Calculated properties

According to PBE+D3(BJ), TeI2 (P42/mnm) (at 0.5 GPa) has a volume of 44.5 Å³/atom. At the GGA-PBEsol level, orthorhombic Te (Cmmm, #65) (remark: doubtful) shows a volume of 31.2 Å³/atom. Experiment gives Te (P3121) a volume of 34.00 Å³/atom (diffraction). At the AM05 level, WSn2 (P6222) (remark: doubtful) shows a volume of 19.0 Å³/atom. At the PET-OMat-S (machine-learned potential) level, trigonal Li$_2$AlGa$_2$As (P3m1, #156) shows a volume of 18.3 Å³/atom. At the PET-MAD-S 1.6 (machine-learned potential) level, monoclinic ordered Sc$_{0.8}$Al$_{0.2}$N (C2/m, #12) shows a volume of 10.7 Å³/atom. According to GGA-PBE, KTaO2S (P4/mmm) (at 10 GPa) has a volume of 15.1 Å³/atom. According to MACE-MPA-0 (machine-learned potential), orthorhombic CuInSiO$_4$ (I2$_1$2$_1$2$_1$, #24) (remark: doubtful: it relaxed to a cell whose proportions differ from the given one's by over 8%) has a volume of 12.9 Å³/atom. At the MACE-MPA-0 (machine-learned potential) level, rhombohedral Ag$_4$AsF (R$\bar{3}$m, #166) shows a volume of 17.7 Å³/atom. At the MACE-MPA-0 (machine-learned potential) level, η-AuSn$_4$ (Ccce, #68) ((001) plane strained biaxially by -0.5%) shows a volume of 26.1 Å³/atom. In experiments on unstrained AuSn4 (Aea2), the volume is 24.84 Å³/atom (diffraction). According to PBE+D3(BJ), orthorhombic ordered Ge$_{0.5}$Si$_{0.5}$O$_2$ (Cmmm, #65) (-2% uniaxial strain parallel to [001]) has a volume of 8.7 Å³/atom. At the GGA-PBE level, hexagonal YFe$_3$AlSi (P6$_3$/mmc, #194) shows a volume of 14.7 Å³/atom. At the SevenNet-l3i5 (machine-learned potential) level, tetragonal Bi$_2$RuVO$_6$ (P4/mmm, #123) shows a volume of 12.4 Å³/atom. According to GGA-PBE, orthorhombic TmMn$_6$Al$_6$ (Immm, #71) has a volume of 14.4 Å³/atom. At the GGA-PBEsol level, ThAu (Cmcm) (+1.5% biaxial strain in the (001) plane) shows a volume of 25.4 Å³/atom. At the revPBE+D3(BJ) level, rhombohedral AuAl (R$\bar{3}$m, #166) shows a volume of 15.9 Å³/atom. According to GGA-PBE, hexagonal Ba$_3$N (P6$_3$/mcm, #193) has a volume of 45.4 Å³/atom. According to GGA-PBEsol, rhombohedral ordered ScIn$_{0.5}$Ga$_{0.5}$O$_3$ (R3, #146) ((11$\bar{2}$0) plane strained biaxially by -1%) has a volume of 11.2 Å³/atom. According to PET-OMat-S (machine-learned potential), CdSnTe3 (R3m) has a volume of 30.8 Å³/atom. At the GGA-PBEsol level, monoclinic ordered Si$_{0.5}$Ge$_{0.375}$Sn$_{0.125}$ (Pm, #6) ((001) plane strained biaxially by +1%) shows a volume of 22.9 Å³/atom. At the r²SCAN+SOC level, monoclinic ordered Cd$_{0.25}$Zn$_{0.75}$Se$_{0.25}$S$_{0.25}$Te$_{0.5}$ (Cm, #8) shows a volume of 26.2 Å³/atom. At the GGA-PBEsol level, tetragonal HfSiGe$_2$ (P$\bar{4}$m2, #115) (remark: doubtful: two programs disagree under PBEsol) shows a volume of 24.2 Å³/atom. At the GGA-PBE level, tetragonal Sr$_2$TaSnO$_6$ (P4/mmm, #123) shows a volume of 14.4 Å³/atom. According to rigid-ion Morse (force field), cubic BaTiO3 (Pm-3m) (at 3 GPa) has a volume of 12.6 Å³/atom. As measured, BaTiO3 (Pm-3m) at ambient pressure has a volume of 12.86 Å³/atom (diffraction). At the GGA-PBEsol level, orthorhombic NiGe$_2$ (Cmce, #64) shows a volume of 14.7 Å³/atom. According to GGA-PBE, tetragonal PbTiO$_3$ (+0.75% uniaxial strain parallel to [110]) has a volume of 14.0 Å³/atom. Experiment gives unstrained PbTiO3 (P4mm) a volume of 12.62 Å³/atom (298 K, diffraction). According to MACE-MPA-0+D3(BJ) (machine-learned potential), KCuO (I4/mmm) has a volume of 19.5 Å³/atom. When it is measured, the volume is 19.82 Å³/atom (diffraction). According to GGA-PBE, Ti2TaRu3Ge3 (Amm2) has a volume of 15.3 Å³/atom. According to PET-OMat-S (machine-learned potential), monoclinic Zr$_2$Ti$_2$CoPt (C2/m, #12) ((100) plane strained biaxially by +1%) has a volume of 17.4 Å³/atom. According to rev-vdW-DF2, trigonal Sn$_3$Nb$_3$C$_4$Ge$_2$ (P3m1, #156) has a volume of 18.6 Å³/atom. According to r2SCAN meta-GGA, orthorhombic ordered In$_{0.5}$Ga$_{0.5}$ (Aem2, #39) has a volume of 24.0 Å³/atom. According to GGA-PBEsol, hexagonal LaMn$_2$Li$_3$ (P6/mmm, #191) (-1.2% uniaxial strain parallel to [1$\bar{1}$00]) has a volume of 18.7 Å³/atom. At the r2SCAN meta-GGA level, zinc-blende GaSb (F$\bar{4}$3m, #216) shows a volume of 28.7 Å³/atom.